compound & symmetry & case & functional & remark & result & lab value \\
\hline
orthorhombic perovskite lanthanum gallate & - & - & HISS & - & calculated HISS band gap 6.46 eV; offset of the lowest direct gap above the band gap calculated with HISS 0.03 eV & band gap = 4.4 eV \\
In$_2$Ba$_4$Te$_2$Se$_5$ & Pnma, no. 62 & - & HSE06 & - & calculated band gap 2.39 eV & - \\
Mn$_6$Li$_5$O$_{12}$ & P1, no. 1 & neutral vacancy on the oxygen sublattice ($\mathrm{V_{O}}$) & r2SCAN+U & - & vacancy-induced Δμ$_{tot}$ 0.00 Bohr magnetons & - \\
GaCdON & Pca2$_1$, no. 29 & - & r2SCAN+rVV10 & - & modulus of rigidity 52 GPa; modulus of elasticity in tension 140 GPa & - \\
BeHgSe$_2$ & I-42d, no. 122 & - & the study of doping limits (r2SCAN+rVV10, against HSE06's band edges) & - & n-type Fermi-level pinning position below the conduction band edge 0.34 eV; p-type doping limit relative to the valence band maximum -0.36 eV & - \\
beta-iron(II) molybdate & - & - & r2SCAN+U & - & calculated band gap 1.80 eV & - \\
Tc$_3$Si & P4/mmm, no. 123 & - & r²SCAN & - & calculated band gap 0.00 eV & - \\
K$_3$GeTe$_3$ & C2/c, no. 15 & - & r2SCAN+rVV10 & - & theoretical density 3.69 g/cm³; formation energy with respect to competing phases -47 meV per atom; energy of cohesion 2.99 eV/atom & - \\
CuAl2-type Ta2Ni & I4/mcm & - & r²SCAN & - & ΔH$_f$ -0.25 eV/atom & - \\
WN2 & P6422 & - & G0W0 from r2SCAN (with r2SCAN's spin-orbit coupling added) & - & calculated minimum direct band gap (G0W0+SOC) 1.68 eV; calculated minimum direct gap minus fundamental gap from G0W0 with spin-orbit coupling 0.09 eV & - \\
Zr$_7$N$_8$ & P-1, no. 2 & chlorine interstitial ($\mathrm{Cl_{i}}$) & r²SCAN & - & Cl–host binding energy for a single guest atom -2.74 eV; relaxation volume Ω$_{rel}$ of an interstitial chlorine atom 13.7 Å3; M$_{tot}$(host cell + one Cl atom) − M$_{tot}$(host cell) 0.00 Bohr magnetons & - \\
Pt3Cd & Pm-3m & - & r²SCAN & - & modulus of rigidity 55 GPa; modulus of elasticity in tension 153 GPa & - \\
MnCa$_7$Sr$_{24}$O$_{32}$ & R3m, no. 160 & - & PBE0 & the magnetic order is undecided & magnetic moment 0.08 μB/atom & - \\
Cu$_2$GeSe$_2$S & Imm2, no. 44 & - & HSE06 & - & cell volume per atom 20.7 Å^3/atom & - \\
B2 MgAg & Pm-3m & (111) surface & r²SCAN & - & surface energy 1.08 J/m^2 & - \\
hexagonal TlSc$_{3}$N$_{2}$ & P6$_{3}$/mmc & - & r²SCAN & - & modulus of rigidity 90 GPa; modulus of elasticity in tension 220 GPa & - \\